First-principles data

We ran PET-MAD-S 1.6+D3(BJ) (machine-learned potential) on ordered GaTe0.75S0.25 in P3m1, trigonal and found that its volume is 28 Å3/atom. We ran r²SCAN on In2GaAl3P3As3 in Cm and found that its volume is 23 Å3/atom. When Ge2N2O in Cmc21, orthorhombic is calculated with MACE-MPA-0 (machine-learned potential), the volume is 14 Å3/atom. Experiment gives it a volume of 13.68 Å³/atom (diffraction). We ran GGA-PBE on Ga3AsP2 in P4mm and found that its volume is 19 Å3/atom. We ran PBE+D3(BJ) on BrIn2P in Pmn21, orthorhombic and found that its volume is 29 Å3/atom. When SnSi2O6 in C2 is calculated with SevenNet-l3i5 (machine-learned potential), the volume is 15 Å3/atom. We ran optB88-vdW on As5PV6 in P-62m, hexagonal and found that its volume is 15 Å3/atom. We ran GGA-PBEsol on Si2CGe in P3m1 and found that its volume is 15 Å3/atom. When ordered Na2Se2.5S0.5 in Cm, monoclinic is calculated with PET-OMat-S+D3(BJ) (machine-learned potential), the volume is 23 Å3/atom. We ran GGA-PBE on TaW in Cmmm, orthorhombic and found that its volume is 17 Å3/atom. When CdK4P2 in R-3m, rhombohedral is calculated with PET-OMat-S (machine-learned potential), the volume is 37 Å3/atom. We ran GGA-PBE on Ge2IrNi in Pmn21, orthorhombic and found that its volume is 15 Å3/atom.